DFT results

## HfGeO4 in I41md
HSE06 hybrid DFT results
calculated band gap: 3.81 eV

## CrSnO4F2 in C2/m
r2SCAN+rVV10 results
calculated band gap: 2.55 eV

## CrNb2Mo2O14 in Cm
HSE06 hybrid DFT results
calculated band gap: 2.86 eV

## Sc2Se3 in Fddd
an optimally tuned hybrid with spin-orbit coupling results
calculated band gap: 1.68 eV
experiment: band gap = 2.13 eV

## Bi31TcAs16S32 in Pm
HSE06 hybrid DFT results
calculated band gap: 0.66 eV

## iridium(III) sulfate (Ir2(SO4)3) in R-3
HSE06 hybrid DFT results
calculated band gap: 3.95 eV

## NbSb3O8 in Pc
G0W0 with spin-orbit coupling results
calculated band gap: 3.64 eV

## BaCaPd4Si4 in P4/mmm
r2SCAN meta-GGA results
calculated band gap: 0.00 eV

## Zr6SiBr12 in R-3
r2SCAN+rVV10 results
calculated band gap: 0.14 eV

## LuZnGaO4 in P4122
HSE06 hybrid DFT results
calculated band gap: 4.33 eV

## CaGe38TcTe8Se32 in P1
HSE06 hybrid DFT results
calculated band gap: 1.10 eV

## KHf6N8 in P-3m1
HSE06 hybrid DFT results
calculated band gap: 0.00 eV

## LaSc2O4 in R-3m
r2SCAN meta-GGA results
calculated band gap: 0.00 eV

## SrSi6N8 in Imm2
HSE06 hybrid DFT results
calculated band gap: 4.46 eV
experiment: band gap = 3.6 eV (powder, diffuse reflectance edge)

## HfNi in Pnma
r2SCAN meta-GGA results
calculated band gap: 0.00 eV

## andalusite-type Al2GeO5
HSE06 hybrid DFT results
calculated band gap: 5.74 eV